LDA predicts that cubic Li2BeSi (lithium beryllium silicide) [F-43m] has a computed minimum vertical band gap of 0.933 eV.

MS-PBEl predicts that orthorhombic Al1 Ge2 O6 Ta1 [Pmm2] has a computed minimum vertical band gap of 2.514 eV.

PBEsol predicts that TiS2 [P42/mnm] has a V/N of 18.9 Å3/atom. Experimentally, TiS2 (C2/m) has a volume of 39.12 Å³/atom (diffraction).

HSE06 predicts that Pd3Zn [Pm-3m] has an average DOS within approximately ±0.2 eV of the Fermi level of 0.753 states/eV per atom and an average band velocity magnitude at E_F of 4.457 10⁵ m/s.

RPA@r²SCAN predicts that cubic Nb3Rh intermetallic [Fm-3m] has a heat of formation of -0.24 eV atom⁻¹.

r²SCAN+D3(BJ)-ATM predicts that tetragonal RhPt3 intermetallic [P4/mmm] has a resistivity–mean free path product in the basal plane of 3.739 10⁻¹⁶ Ω m², a ρλ along the c-axis of 4.470 10⁻¹⁶ Ω m² and an E − E(Pm-3m) of 0.52 meV atom⁻¹.

PBEsol gives β-Cu2HgI4 [I-42m] (-1.5% uniaxial strain along [001]) a minimum optical phonon frequency ω_min at the Γ point (imaginary modes negative) of 38.56 cm^-1.

BEEF-vdW gives ScNiCuZn [F-43m] a heat of formation of -0.33 eV atom⁻¹.

PBEsol predicts that Ba2WMoO8 [I-4] has an elastic stiffness coefficient c44 of 27.30 GPa, a Poisson's ratio (Voigt–Reuss–Hill average) of 0.323, a v_L (polycrystal) of 4.100 km s⁻¹, a v_t (polycrystal) of 2.095 km s⁻¹ and a Debye characteristic temperature from elastic data of 275.0 K.

AM05 predicts that tetragonal Be1 O4 S1 [I-4] (at a pressure of 3 GPa) has a V/N of 11.1 Å3/atom. When Be1 O4 S1 (I-4) at ambient pressure is measured, the volume is 11.59 Å³/atom (diffraction).

PET-OMat-S (machine-learned potential) gives rhombohedral Zr2VAl3 intermetallic [R-3m] (ε = +2.4% along [0001], all other strain components zero) an E(ε) − E(0) of 5.588 meV atom⁻¹ and a uniaxial normal stress (compression negative) of 4.275 GPa.

SevenNet-l3i5+D3(BJ) (machine-learned potential) predicts that monoclinic Cu1 S1 Sc1 Te1 [C2/m] has a modulus of rigidity (Hill average) of 24.20 GPa, a polycrystalline Young's modulus (Hill) of 63.47 GPa, a highest Γ-point phonon frequency of the simulation cell of 291.1 cm^-1, a Poisson's ratio (Voigt–Reuss–Hill average) of 0.311, a v_L (polycrystal) of 4.055 km s⁻¹ and a v_t (polycrystal) of 2.123 km s⁻¹.

HISS predicts that orthorhombic TaNi5 intermetallic [Cmmm] (using the VNi5 cell parameters) has a computed band gap of 0.00 eV.

MACE-MPA-0 (machine-learned potential) gives rhombohedral Al5 As4 Bi3 In2 [R3m] (ε = +1.6% along [1-100], all other strain components zero) a minimum optical phonon frequency ω_min at the Γ point (imaginary modes negative) of 18.92 cm^-1.

r2SCAN predicts that trigonal ordered AlP0.75Sb0.25 [P3m1] (using the Ga4P3Sb cell parameters) has a minimum optical phonon frequency ω_min at the Γ point (imaginary modes negative) of 56.05 cm^-1.

LDA gives CdAs2 [I4122] (-2% biaxial strain in the (001) plane) an E(ε) − E(0) of 3.917 meV atom⁻¹ and a direction-averaged in-plane stress σ_ip (positive for tension) of -1.310 GPa.

MACE-MPA-0+D3(BJ) (machine-learned potential) predicts that Ba4Sn2SeS7 [P1] has a V/N of 29.8 Å3/atom.

CHGNet 0.3.0 (machine-learned potential) gives Ta2NiIrPt2Zn2 [C222] (+0.8% biaxial strain in the (001) plane) a minimum optical phonon frequency ω_min at the Γ point (imaginary modes negative) of -31.12 cm^-1.

PBEsol gives hexagonal W3N (tungsten nitride) [P6322] a V/N of 13.1 Å3/atom.

MACE-MPA-0+D3(BJ) (machine-learned potential) gives YGaCO [P63mc] a heat of formation of -1.44 eV atom⁻¹.

PBEsol gives trigonal CuO (copper oxide) [P3m1] an average DOS within approximately ±0.2 eV of the Fermi level of 1.163 states/eV per atom.

r2SCAN predicts that trigonal Al3 N1 P2 [P3m1] (at a pressure of 20 GPa) has a V/N of 14.6 Å3/atom.

PET-OMat-S+D3(BJ) (machine-learned potential) gives trigonal Ba1 P2 S8 Ti1 [P-3] an elastic stiffness coefficient c44 of 24.89 GPa, a Poisson's ratio (Voigt–Reuss–Hill average) of 0.223, a v_L (polycrystal) of 4.728 km s⁻¹, a v_t (polycrystal) of 2.822 km s⁻¹ and a Debye characteristic temperature from elastic data of 337.0 K.

PET-MAD-S 1.6 (machine-learned potential) gives Al2PAsO8 [Cmmm] (+1.2% shear strain between [001] and [100]) (remark: without LO-TO splitting) a maximum zone-center phonon frequency (no LO-TO splitting) of 885 cm^-1.

PBEsol predicts that monoclinic Sc2O3 (scandium oxide) [C2/m] (using the Ga2O3 cell parameters) (remark: doubtful: a control may not isolate what it is meant to, or may not be quite as described) has a minimum optical phonon frequency ω_min at the Γ point (imaginary modes negative) of 134.1 cm^-1 and an average ε_∞ of 4.880. Measurements on unstrained Sc2O3 (Ia-3) find an electronic permittivity of 3.96 (square of refractive index).

r²SCAN+rVV10 gives monoclinic Br1 Cl1 O2 Pb2 Zn1 [Cm] a V/N of 20.5 Å3/atom.

r²SCAN+D3(BJ)-ATM gives trigonal InGa2Al3As6 (indium gallium aluminum arsenide) [P3m1] ((0001) in-plane biaxial strain of +3%) an E(ε) − E(0) of 20.82 meV atom⁻¹ and a direction-averaged in-plane stress σ_ip (positive for tension) of 4.501 GPa.

optB88-vdW gives cubic NaSrAs (sodium strontium arsenide) [F-43m] a heat of formation of -1.01 eV atom⁻¹.

LAK gives trigonal RuCu3Ni2 intermetallic [P3m1] (remark: doubtful: it includes the strain energy of another functional's geometry) a heat of formation of 0.15 eV atom⁻¹.

PET-OMat-S (machine-learned potential) predicts that orthorhombic CuIr3 intermetallic [Cmmm] (remark: without LO-TO splitting) has a maximum zone-center phonon frequency (no LO-TO splitting) of 210 cm^-1.

LDA gives tetragonal Ca2Ir2ZnSi (calcium iridium zinc silicide) [P4mm] a V/N of 19.2 Å3/atom.

SevenNet-0 (machine-learned potential) predicts that tetragonal SrCo2Ga2 intermetallic [I4/mmm] has a K_0 of 75 GPa.